First-principles data

[HISS] CuClI (space group P1̄), (100) face, slab thickness = 12.1 Å: work function = 6.76 eV
[SOGGA] CuMn₄Ti₅ (space group P4/mmm), (101) face, slab thickness = 11.6 Å (remark: doubtful): work function = 3.65 eV
[hybrid DFT (HSE06)] CuNiCo₄ (space group R3), neutral carbon at an interstitial site (Cᵢ), 24-atom simulation cell (remark: doubtful: the cells may be in different spin or electronic states, so their differences needn't come from the stated change): density of states within about 0.4 eV of the Fermi level = 0.235 states/eV per atom, spin polarisation near the Fermi level = -17.31 %, net spin moment of the cell = 34.03 μB, largest spin moment on one atom = 2.156 μB
[MACE-MPA-0 (machine-learned potential)] HgSe (space group Cmc21): shear modulus (Hill average) = 12.58 GPa, Young's modulus (Hill average) = 34.14 GPa, elastic constant C11 = 57.70 GPa, elastic constant C12 = 35.45 GPa, elastic constant C13 = 26.50 GPa, elastic constant C33 = 66.17 GPa [experiment: HgSe (F-43m): shear modulus 14.8 GPa (isotropic average of measured elastic constants)]
[HISS] ordered Rb₀.₈K₀.₂F (space group I4/m), (110) face, slab thickness = 12.4 Å: calculated smallest direct gap = 7.197 eV
[DFT-PBEsol] tribarium silicate (space group I4/mcm), rhenium on the silicon site (Re_Si), 1/4 substitution: substitution energy = 6.67 eV
[vdW-DF3-opt2] SnNiPdZr (space group F4̄3m), (110) face, slab thickness = 9.1 Å: work function = 4.27 eV
[DFT-PBEsol] AlPtY (space group Pnma), (010) face, slab thickness = 4.4 Å: calculated band gap = 0.00 eV
[MN12-SX] InSc₂Y₃N₆ (space group Cm): calculated widest gap near the Fermi level = 1.836 eV, calculated gap between filled and empty levels = 1.836 eV
[DFT (r2SCAN)] Co₂YP₂ (space group P3̄m1), bismuth on the phosphorus site (Bi_P), 1/12 substitution: density of states within about 0.4 eV of the Fermi level = 0.652 states/eV per atom
[TASK] CoMnNbHf (space group F4̄3m): density of states within about 0.2 eV of the Fermi level = 0.778 states/eV per atom, mean Fermi velocity = 3.775 10⁵ m/s, spin polarisation near the Fermi level = -14.57 %, largest spin moment on one atom = 3.005 μB
[HISS+SOC] AuCa₂O₂Br (space group R3̄m), (112̄0) face, slab thickness = 7.5 Å: calculated smallest direct gap = 3.948 eV